Simulation summary

cubic Al3BN4 (P-43m) by DFT (PBEsol) => frequency of the lowest Γ-point optical mode (negative values denote imaginary frequencies) 331.3 cm^-1, one-third of the trace of the high-frequency dielectric tensor 4.893, mean long-wavelength refractive index 2.212, birefringence (ne − no) 0.000
monoclinic potassium gold iodide (K5AuI4) (C2/m) by r2SCAN meta-GGA => volume 43.2 Å^3/atom
tetragonal lead chloride (PbCl4) (I-42m) by DFT-LDA (remark: without LO-TO splitting) => highest Γ-point phonon frequency 331 cm^-1
wurtzite BeO (P63mc), +2% biaxial strain in the (10-10) plane by HSE06 hybrid DFT => calculated band gap 9.16 eV; vs measured: unstrained BeO (wurtzite, P63mc): band gap 10.6 eV
rhombohedral Cu5Mg intermetallic (R32) by DFT (PBEsol) => phonon-limited basal-plane resistivity at 300 K 4.283 micro-ohm cm, phonon-limited resistivity along the c axis at 300 K 3.932 micro-ohm cm, λep 0.201, electronic mean free path ℓ at 300 K 21.73 nm
thortveitite-type Sc2Si2O7, at 6 GPa by DFT (PBEsol) (remark: without LO-TO splitting) => highest Γ-point phonon frequency 1164 cm^-1
trigonal lanthanum aluminum boride (LaAl2B2) (P-3m1) by r2SCAN meta-GGA => out-of-plane (c-axis) ρλ product 13.32 10⁻¹⁶ Ω m²
MgLa2YN (P4/mmm), on the lattice of MgLa2InN by HSE06 hybrid DFT => frequency of the lowest Γ-point optical mode (negative values denote imaginary frequencies) 57.38 cm^-1
rhombohedral strontium gold phosphide (Sr2AuP) (R-3m) by r2SCAN meta-GGA => average electron effective mass 0.27 m_e
rhombohedral ordered CoGeS0.5Te1.5 (R3m), with the lattice vectors of Sn2Ge2STe3 by optB88-vdW => density of states N(E) averaged over approximately EF ± 0.2 eV 0.605 states/eV per atom, DOS spin polarization near EF -35.34 %, largest local magnetic moment (spin contribution) 1.261 μB
V4GaSn (P4/mmm) by SevenNet-l3i5 (machine-learned potential) => elastic stiffness coefficient c44 58.33 GPa, VRH Poisson's ratio 0.363, aggregate compressional wave velocity VP 5.700 km s⁻¹, transverse elastic wave velocity in the polycrystal 2.645 km s⁻¹, θD^el 358.9 K
Y2CO (R-3m) by SevenNet-0 (machine-learned potential) => volume 15.6 Å^3/atom
orthorhombic Ba2AuCu intermetallic (Amm2) by r2SCAN meta-GGA => ρ(300 K) 37.0 micro-ohm cm
rhombohedral ordered MgAl0.5In1.5O4 (R-3m), with the lattice vectors of Mg2AlGa3O8 by DFT (PBEsol) => frequency of the lowest Γ-point optical mode (negative values denote imaginary frequencies) 63.27 cm^-1, one-third of the trace of the high-frequency dielectric tensor 3.668, mean long-wavelength refractive index 1.915, birefringence (ne − no) 0.001
monoclinic barium titanium niobium oxide (BaTiNb2O8) (C2/m) by r2SCAN meta-GGA => volume 16.6 Å^3/atom
tetragonal calcium iridium gallium nitride (Ca2IrGaN) (P4/mmm) by rMS-RPBEl => volume 19.7 Å^3/atom
tetragonal TaCu2Al3 intermetallic (P4/mmm) by r2SCAN meta-GGA => volume 14.1 Å^3/atom
monoclinic La4Se3SCl4 (Pm) by DFT-LDA (remark: doubtful: it includes the strain energy of another functional's geometry) => energy relative to the composition-weighted average of LaSeCl and LaSCl in their Pnma forms 2.936 meV per atom
rhombohedral SrNiAuCd intermetallic (R3m), (11-20) biaxial strain, ε = +3% by TASK => density of states N(E) averaged over approximately EF ± 0.2 eV 0.374 states/eV per atom, mean Fermi speed 6.057 10⁵ m/s
cubic TiCu3 intermetallic (Fm-3m) by PBEsol+SOC => density of states N(E) averaged over approximately EF ± 0.2 eV 0.767 states/eV per atom
monoclinic molybdenum arsenide (MoAs2) (C2/m), C2/m before relaxation by DFT (PBEsol) => θD^el 442.0 K
rhombohedral ordered AlAs0.2Sb0.8 (R3m) by DFT (PBEsol) (remark: without LO-TO splitting) => highest Γ-point phonon frequency 353 cm^-1
rhombohedral ordered HgSe0.4Te0.6 (R3m), uniaxial strain ∥ [1-100]: -0.75% by HSE06 hybrid DFT => calculated band gap 0.00 eV
IrNi3 (Pm-3m) by r2SCAN+rVV10 => density of states N(E) averaged over approximately EF ± 0.2 eV 1.575 states/eV per atom, isotropically averaged Drude plasma energy 6.799 eV, ρ × λ (directional average) 4.347 10⁻¹⁶ Ω m²
tetragonal PtAuSn4 intermetallic (P4/mmm) by r2SCAN+SOC => formation energy -0.22 eV per atom
cubic NbPt3 intermetallic (Pm-3m) by DFT (PBEsol) => elastic stiffness coefficient c44 98.44 GPa, VRH Poisson's ratio 0.355, aggregate compressional wave velocity VP 4.682 km s⁻¹, transverse elastic wave velocity in the polycrystal 2.218 km s⁻¹, θD^el 298.6 K
tetragonal lithium uranium oxide (Li3UO4) (I4/mmm) by MACE-MPA-0 (machine-learned potential) => frequency of the lowest Γ-point optical mode (negative values denote imaginary frequencies) -32.80 cm^-1
hexagonal Ti3C2Ga (P6_3/mmc) by PET-OMAD-S (machine-learned potential) => frequency of the lowest Γ-point optical mode (negative values denote imaginary frequencies) 75.44 cm^-1
hexagonal ordered Si0.5Ge0.5 (P6_3mc), (10-10) biaxial strain, ε = +1% by DFT (PBEsol) (remark: without LO-TO splitting) => highest Γ-point phonon frequency 401 cm^-1; vs measured: Si0.5Ge0.5 (diamond-type random alloy, Fd-3m): highest zone-centre phonon 490 cm⁻¹ (film, 300 K, Raman scattering)
monoclinic barium strontium nickel oxide (BaSr2NiO4) (C2/c), at 7.5 GPa by rigid-ion Morse (force field) => frequency of the lowest Γ-point optical mode (negative values denote imaginary frequencies) -57.27 cm^-1
BeMgSn2As4 (I-4) by PET-OMat-S+D3(BJ) (machine-learned potential) => frequency of the lowest Γ-point optical mode (negative values denote imaginary frequencies) 61.77 cm^-1, direction-averaged lattice contribution to the thermal conductivity at 300 K 11.84 W m⁻¹ K⁻¹, κL (⊥ c, 300 K) 12.33 W m⁻¹ K⁻¹, lattice thermal conductivity parallel to c (300 K) 10.85 W m⁻¹ K⁻¹, mean phonon thermal conductivity κph at 300 K, excluding phonon-isotope scattering 12.14 W m⁻¹ K⁻¹
trigonal lithium indium sulfide (LiInS2) (P3m1) by AM05 => elastic stiffness coefficient c13 21.02 GPa, elastic stiffness coefficient c33 77.85 GPa, elastic stiffness coefficient c44 3.90 GPa, VRH Poisson's ratio 0.367